First-principles data

Sr2CoReO6 (I4/m)
functional: r2SCAN
cell volume per atom: 12.2 Å^3/atom
expt.: volume 12.30 Å³/atom (diffraction)